Formula & Space group & System & experiment & Method & Remark & Result \\
\hline
MnPd & P4/mmm & at 3 GPa & MnPd (P4/mmm) at ambient pressure: volume = 14.84 Å³/atom (diffraction) & HSE06 & not the ground state & volume 15.2 Å³ per atom \\
La$_4$WAs$_2$Te & P2/m & - & - & r²SCAN+SOC & - & density of states within about 0.2 eV of the Fermi level 0.998 states/eV per atom \\
NaTaF6 & Fm-3m & +3% biaxial strain in the (111) plane, other dimensions held & - & HSE06+BSE & - & binding energy of the lowest direct exciton 4.720 eV; energy of the lowest bright exciton 5.168 eV; refractive index at 589 nm with excitons 1.434 \\
In$_2$Te$_3$ (indium telluride) & F$\bar{4}$3m & - & In2Te3 (ZnS type, F-43m): formation enthalpy = -199 kJ/mol (298 K) & LDA & doubtful: it includes the strain energy of another functional's geometry & energy of formation -0.19 eV per atom \\